{"compound": "rhombohedral Al3C", "space_group": "R-3m", "system": "Ge(Al) center (12-fold site), sublattice concentration 1/21", "method": "HSEsol", "density of states within about 0.4 eV of the Fermi energy [states/eV per atom]": 0.193}
{"compound": "orthorhombic GeSi7C7Sn", "space_group": "Pmm2", "method": "PBEsol", "density of states within about 0.4 eV of the Fermi energy [states/eV per atom]": 0.087}
{"compound": "trigonal BaRhBiO6", "space_group": "P312", "method": "PBEsol", "calculated E_gap [eV]": 0.00}
{"compound": "La3Cu4Al4", "space_group": "I-42m", "system": "Au substituting for Cu, 1 in 12", "method": "PBEsol", "energy of substitution [eV]": -1.07}
{"compound": "orthorhombic CaRhIn4", "space_group": "Pmma", "system": "Zn(In) center (next to 2 Ca, 8 In and 2 Rh), sublattice concentration 1/16", "method": "HSE06", "remark": "doubtful: it includes the strain energy of another functional's geometry", "energy of substitution [eV]": 0.22}
{"compound": "tetragonal Ta4Ir5", "space_group": "I4/mmm", "system": "Pd(Ir) center (next to 6 Ir and 6 Ta), sublattice concentration 1/15", "method": "optPBE-vdW", "remark": "doubtful: it includes the strain energy of another functional's geometry", "energy of substitution [eV]": 0.85}
{"compound": "rhombohedral CoCu2Al4", "space_group": "R-3m", "system": "Co(Cu)× center, 28-atom simulation cell, with respect to the elemental phases", "method": "SCAN+rVV10", "remark": "doubtful: it includes the strain energy of another functional's geometry", "ΔE_f [eV]": -0.19}
{"compound": "orthorhombic Sc4AgAl3", "space_group": "Pmmm", "system": "Zr(Sc) center (next to 8 Al), sublattice concentration 1/16", "method": "r2SCAN", "density of states within about 0.4 eV of the Fermi energy [states/eV per atom]": 0.654}
{"compound": "tetragonal PtCu6Zn", "space_group": "P4/mmm", "system": "Sn(Zn) center, sublattice concentration 1/4", "method": "r2SCAN", "density of states within about 0.4 eV of the Fermi energy [states/eV per atom]": 0.284}
{"compound": "HfZn3Ga3", "space_group": "R-3m", "system": "Ni substituting for Zn, 8.33% Ni", "method": "r2SCAN", "density of states within about 0.4 eV of the Fermi energy [states/eV per atom]": 0.355}
{"compound": "trigonal Ba3SrPt2O9", "space_group": "P-3m1", "system": "Ca(Ba) center (9-fold site), sublattice concentration 1/6", "method": "r2SCAN", "energy of substitution [eV]": 1.01}
{"compound": "monoclinic CdZn4Se2Te3", "space_group": "Cm", "system": "(010) face, 4.2-Å-thick slab", "method": "PBEsol", "ionization potential [eV]": 5.52}
{"compound": "Cu3Au-type MgPt3", "method": "PBEsol", "ΔE_f [eV/atom]": -0.57, "experimental value": "formation enthalpy -178 kJ/mol (powder, 298 K, solution calorimetry in tin)"}
{"compound": "PtAu5Sn6Sb6", "space_group": "P1", "system": "far pair", "method": "r2SCAN", "remark": "doubtful", "density of states within about 0.4 eV of the Fermi energy [states/eV per atom]": 0.466, "E_int of the pair (< 0 for attraction) [eV]": 0.011}
{"compound": "Cd2OSe", "space_group": "Pnma", "system": "(100) surface, 12.0 Å film", "method": "HSE06", "ionization potential [eV]": 5.41}
{"compound": "cubic Pd3In", "space_group": "Pm-3m", "system": "Rh(Pd) center, sublattice concentration 1/24", "method": "r2SCAN", "density of states within about 0.4 eV of the Fermi energy [states/eV per atom]": 0.739}
{"compound": "orthorhombic palladium disulfide", "space_group": "Pbca", "method": "PET-OMat-S (machine-learned potential)", "remark": "doubtful: it includes the strain energy of another functional's geometry", "ΔE_f [eV/atom]": -0.28, "experimental value": "formation enthalpy -78 kJ/mol (give or take 0.044, at 298 K)"}
{"compound": "tetragonal SrGaN", "space_group": "P4/nmm", "system": "(100) face, 3.8-Å-thick slab", "method": "HSE06", "remark": "doubtful: this k-mesh is coarse for a metal", "electron affinity [eV]": 1.40}
{"compound": "orthorhombic W7Ag", "space_group": "Cmmm", "method": "r2SCAN", "density of states within about 0.2 eV of the Fermi energy [states/eV per atom]": 0.455}
{"compound": "B2 ruthenium aluminide", "system": "Re(Al) center, sublattice concentration 1/16", "method": "LDA", "density of states within about 0.4 eV of the Fermi energy [states/eV per atom]": 0.687}
{"compound": "WMoCrC3", "space_group": "P3m1", "system": "(11-20) surface, 8.5 Å film", "method": "PBEsol", "WF [eV]": 4.47}
{"compound": "trigonal LiTl2TiCl6", "space_group": "P-3m1", "system": "(10-10) face, 17.8-Å-thick slab", "method": "r2SCAN", "ionization potential [eV]": 4.69}
{"compound": "CdO", "system": "(101) film, about 10 Å thick, with Hg for the outermost Cd", "method": "WC", "ionization potential [eV]": 5.88}
{"compound": "tetragonal Ti2Ge", "space_group": "I4/mcm", "system": "(101) face, 11.7-Å-thick slab", "method": "SCAN+rVV10", "density of states within about 0.2 eV of the Fermi energy [states/eV per atom]": 0.688}
{"compound": "orthorhombic Sc2CrSbO8", "space_group": "Cmmm", "system": "Hf(Sc) center, sublattice concentration 1/8", "method": "r2SCAN+rVV10", "total magnetic moment per cell [μ_B]": 5, "largest local magnetic moment (spin contribution) [μ_B]": 1.425}
{"compound": "rhombohedral Hf2S3", "space_group": "R-3", "method": "r2SCAN", "density of states within about 0.2 eV of the Fermi energy [states/eV per atom]": 0.346}
{"compound": "monoclinic Hf2TiSe4Te2", "space_group": "C2/m", "method": "optB86b-vdW", "density of states within about 0.2 eV of the Fermi energy [states/eV per atom]": 0.274}
{"compound": "tetragonal PdNiGe", "space_group": "P4/nmm", "system": "Fe(Ni) center, 25% Fe doping", "method": "OFR2", "density of states within about 0.4 eV of the Fermi energy [states/eV per atom]": 0.387, "near-E_F spin polarization [%]": -46.91, "total magnetic moment per cell [μ_B]": 1.689, "largest local magnetic moment (spin contribution) [μ_B]": 1.878}
{"compound": "PuO2", "space_group": "Fm-3m", "system": "neutral Li interstitial, 24-atom cell", "method": "PBEsol", "remark": "doubtful", "density of states within about 0.4 eV of the Fermi energy [states/eV per atom]": 1.144, "near-E_F spin polarization [%]": 100}
{"compound": "tetragonal SrRu2GeAs", "space_group": "I4mm", "system": "(100) face, 8.5-Å-thick slab", "method": "HSE06", "remark": "doubtful: it includes the strain energy of another functional's geometry", "surface energy [J m⁻²]": 1.63}
{"compound": "Hf3TiS4Se4", "system": "Nb(Hf) center (site 2 of 3) in a sheet, sublattice concentration 1/9", "method": "HSE06", "remark": "doubtful", "calculated maximum gap around the Fermi energy [eV]": 0.570, "total magnetic moment per cell [μ_B]": 1, "largest local magnetic moment (spin contribution) [μ_B]": 0.613}
{"compound": "Hf3CrAl3Ge2", "space_group": "P31m", "method": "SCAN+rVV10", "density of states within about 0.4 eV of the Fermi energy [states/eV per atom]": 0.429}